DFT results

r2SCAN meta-GGA predicts that Ta2WMo3P2 [Fmm2] has an atomic volume of 15.0 A^3/atom.

r2SCAN+U predicts that MnCoYSrO₆ [P1̄, triclinic] has an atomic volume of 11.1 A^3/atom.

r2SCAN meta-GGA gives EuGe2-type barium disilicide an atomic volume of 25.5 A^3/atom. When BaSi2 (P-3m1) is measured, the volume is 25.20 Å³/atom (diffraction).

r2SCAN+D4 predicts that SbNS₂Cl₆ [Immm, orthorhombic] has an atomic volume of 25.7 A^3/atom. In experiments on SbNS2Cl6 (Immm), the volume is 26.22 Å³/atom (diffraction).

r2SCAN meta-GGA predicts that lithium arsenide (Li₃As) [Fm3̄m, cubic] has an atomic volume of 14.2 A^3/atom. In experiments on Li3As (P63/mmc), the volume is 16.27 Å³/atom (diffraction).

GGA-PBE predicts that IrLi [P6̄m2, hexagonal] has an atomic volume of 13.5 A^3/atom. In experiments on IrLi (P-6m2), the volume is 13.36 Å³/atom (diffraction).

r2SCAN+rVV10 gives PbAuCs₃Ge₃ [Pmm2, orthorhombic] an atomic volume of 37.2 A^3/atom.

r2SCAN meta-GGA predicts that cobalt arsenic sulfide (CoAsS) [P2₁3, cubic] has an atomic volume of 14.3 A^3/atom. In the lab, CoAsS (Pca21) shows a volume of 14.49 Å³/atom (diffraction).

r2SCAN meta-GGA predicts that Pd₅Ag₃O₁₂ [Immm, orthorhombic] has an atomic volume of 11.6 A^3/atom.

r2SCAN meta-GGA gives LaMnSiF [P4/nmm] an atomic volume of 18.3 A^3/atom.

r2SCAN meta-GGA gives Ni₄MgLi₃O₈ [P1̄, triclinic] an atomic volume of 8.5 A^3/atom.

r2SCAN meta-GGA predicts that PdPbF₈ [P1̄, triclinic] has an atomic volume of 13.4 A^3/atom.

r2SCAN meta-GGA predicts that Pd5AgP [P4/mmm] has an atomic volume of 15.3 A^3/atom.

HSE06 hybrid DFT gives germania (GeO₂) [Pa3̄, cubic] an atomic volume of 8.6 A^3/atom. Experimentally, GeO2 (P42/mnm) has a volume of 9.21 Å³/atom (diffraction).

r2SCAN meta-GGA predicts that H₃OCoF₃ [R3c, rhombohedral] has an atomic volume of 8.2 A^3/atom.

r2SCAN+U gives RhNiF₄ [C2/m, monoclinic] an atomic volume of 12.3 A^3/atom.

HSE06 hybrid DFT gives RbGdTeS [Pmmn] an atomic volume of 34.3 A^3/atom.

PBE+U gives NiMnAc2O6 [Fm-3m] an atomic volume of 12.4 A^3/atom.

r2SCAN+rVV10 predicts that ZrAg₂Te₃ [C2/m, monoclinic] has an atomic volume of 27.8 A^3/atom.

r2SCAN meta-GGA gives ThMn3Al2 [P6/mmm] an atomic volume of 18.3 A^3/atom.

GGA-PBE gives IrW₂B [Cmcm, orthorhombic] an atomic volume of 13.0 A^3/atom.

r2SCAN+U gives thulium nickelate (TmNiO₃) [P2₁/c, monoclinic] an atomic volume of 10.3 A^3/atom. When TmNiO3 (P21/c) is measured, the volume is 10.44 Å³/atom (diffraction).

r2SCAN meta-GGA predicts that Ag₃KF₃ [C2/m, monoclinic] has an atomic volume of 16.5 A^3/atom.

r2SCAN meta-GGA gives LiSbSe2 [R-3m] an atomic volume of 23.2 A^3/atom.